| Formula | Symmetry | Case | Method | Result | experiment |
|---|---|---|---|---|---|
| orthorhombic MgGeN2 | Pna21 | (100) surface, 8.3 Å film | HSE03 | calculated energy band gap 2.29 eV | MgGeN2 (Pna21): band gap 4.28 eV (film, optical transmittance) |
| MgCuAl<sub>2</sub> | Cmcm, orthorhombic | gold-on-copper substitution, 25% Au doping | DFT (LDA) | electronic density of states near the Fermi level (within about 0.4 eV) 0.274 states/eV per atom | - |
| BAlAsSb | R3m, rhombohedral | (11-20) surface plane, 3.8 Å slab | RPBE | electron affinity χ 3.90 eV | - |
| CdTe | - | - | DFT-PBE | E<sub>f</sub> -0.46 eV/atom | formation enthalpy -92.5 kJ/mol (single crystal, 298 K) |